We ran DFT-r2SCAN on a sheet of InGaSe2 (-0.75% biaxial strain in its plane) and found that its calculated VBM–CBM gap is 2.06 eV.
We ran DFT (LDA) on WSeTe (P-3m1, trigonal) (+2% biaxial strain in the (0001) plane) and found that its calculated VBM–CBM gap is 0.49 eV.
We ran SCAN on HfVSe4 (Pc, monoclinic) and found that its net spin moment is 0.17 Bohr magnetons per atom.
We ran DFT-PBEsol on ordered Ge0.75Si0.25O2 (R-3, rhombohedral) and found that its D_calc is 6.211 g cm⁻³, its average nearest-neighbor distance ⟨dNN⟩ is 1.845 Å, its lattice constant a is 6.515 Å, its c lattice constant is 8.159 Å and its mean bond length between the Ge site and its 6 nearest neighbours is 1.925 Å.
When beta-Cu2HgI4 (-1.2% biaxial strain in the (100) plane) is calculated with DFT (LDA), the effective mass of electrons is 0.16 mₑ.
We ran DFT-PBE on NaCuBr2 (P4/mmm, tetragonal) and found that its elastic tensor component C44 is 12.11 GPa.
When ordered Cd0.4Zn0.6Se0.2Te0.8 (R3m, rhombohedral) (-0.8% uniaxial strain along [1-100]) is calculated with MACE-MPA-0 (machine-learned potential), the strain energy Es is 0.293 meV atom⁻¹ and the axial stress under uniaxial loading (tensile positive) is -0.374 GPa.
When La2YAl3O9 (Cmmm, orthorhombic) (at 12 GPa) is calculated with DFT-PBEsol, the cell volume per atom is 9.9 Å³/atom.
We ran DFT-PBEsol on ordered Sc0.5Al0.5N (C2/m, monoclinic) (+1.6% biaxial strain in the (010) plane, other dimensions held) and found that its calculated VBM–CBM gap is 0.74 eV.
When InAuPdSn (P3m1) is calculated with MACE-MPA-0 (machine-learned potential), the lowest optical phonon frequency at Γ (imaginary shown as negative) is 72.60 cm⁻¹.
When ordered MnSe0.5Te0.5 (P-6m2, hexagonal) (+2.4% biaxial strain in the (0001) plane) is calculated with DFT-PBE, the net spin moment is 0.00 Bohr magnetons per atom.
When an atomically thin sheet of InBiSTe2 is calculated with revTPSS (remark: doubtful), the EA is 5.36 eV.
When Ti2MoPt (Fm-3m) is calculated with DFT-PBE, the density of states N(E) averaged over approximately EF ± 0.2 eV is 0.380 states/eV per atom, the average vF is 3.439 10⁵ m/s, the Voigt–Reuss–Hill shear modulus is 88.93 GPa, the aggregate Young's modulus Y (VRH) is 231.4 GPa, the elastic tensor component C11 is 345.5 GPa and the elastic tensor component C12 is 118.2 GPa.
When NaLi2F3 (P2/m) (-0.5% biaxial strain in the (010) plane) is calculated with DFT-PBE, the calculated VBM–CBM gap is 7.71 eV.
We ran PBE+D3(BJ) on Ga4SeS3 (P3m1) and found that its lattice constant a is 3.649 Å, its c lattice constant is 15.58 Å, its D_calc is 4.196 g cm⁻³, its average nearest-neighbor distance ⟨dNN⟩ is 2.387 Å, its d_min(Se–first shell) is 2.447 Å and its longest Se bond length in the first coordination shell is 2.447 Å.
When cubic perovskite BaZrO3 (+1.6% uniaxial strain along [111]) is calculated with DFT (LDA), the εs is 58.2. In experiments on unstrained BaZrO3 (cubic perovskite, Pm-3m), the static permittivity is 40 (ceramic, 10 K, dielectric spectroscopy).
When 1T-PtSe2 (P-3m1, trigonal) is calculated with rev-vdW-DF2, the density of states N(E) averaged over approximately EF ± 0.2 eV is 0.249 states/eV per atom.
When GaP (R-3m, rhombohedral) is calculated with DFT-PBEsol, the total energy per atom referenced to the wurtzite (B4) structure is 119.8 meV atom⁻¹.
When La2NBr3 (Ibam) (at 3 GPa) is calculated with DFT-r2SCAN, the hole effective mass mh* harmonically averaged over directions is 0.837 mₑ.
When CrTiVN3 (P-3m1, trigonal) is calculated with DFT-PBEsol, the cell volume per atom is 8.8 Å³/atom.
We ran CHGNet 0.3.0 (machine-learned potential) on hcp Al (P63/mmc, hexagonal) and found that its cell volume per atom is 16.6 Å³/atom. In experiments on Al (Fm-3m), the volume is 16.60 Å³/atom (diffraction).
When Ba3PtVO6 (R-3c, rhombohedral) is calculated with DFT-r2SCAN, the net spin moment is 0.00 Bohr magnetons per atom.
When YNi2P2 (I4/mmm, tetragonal) is calculated with DFT-PBEsol, the lowest optical phonon frequency at Γ (imaginary shown as negative) is 144.0 cm⁻¹.
We ran DFT-PBE on Na6CrP4 (P63mc, hexagonal) and found that its formation energy is -0.36 eV per atom.
When a sheet of GeBi2Te4 is calculated with DFT-PBEsol (remark: doubtful), the ionization potential is 4.65 eV.
When BaMo2As2 (I4/mmm, tetragonal) (on the lattice of BaCr2As2) is calculated with DFT-PBE, the density of states N(E) averaged over approximately EF ± 0.2 eV is 0.697 states/eV per atom.
We ran SevenNet-0 (machine-learned potential) on Sr3ZrRhO7 (I4mm, tetragonal) (remark: without LO-TO splitting) and found that its highest-frequency Γ mode without LO–TO splitting is 660 cm⁻¹.
When ZnSnO2 (Imma, orthorhombic) is calculated with DFT-PBE, the cell volume per atom is 18.9 Å³/atom.
When TiMo3CN3 (P3m1, trigonal) is calculated with SevenNet-0 (machine-learned potential), the cell volume per atom is 10.3 Å³/atom.
When ordered Sc0.75Ga0.25N (Pmmm, orthorhombic) is calculated with DFT-PBEsol, the B0 is 213 GPa.
We ran HSE06@PBE on ferroelectric LiTaO3 and found that its calculated minimum direct band gap is 5.602 eV. Measurements on LiTaO3 (R3c) find a smallest direct gap of 4.9 eV (298 K).
We ran DFT-PBEsol on Na2TaNbO6 (R3) (+2.25% shear strain between [1-100] and [0001]) and found that its average nearest-neighbor distance ⟨dNN⟩ is 1.994 Å, its d_min(Ta–first shell) is 1.913 Å and its longest Ta bond length in the first coordination shell is 2.098 Å.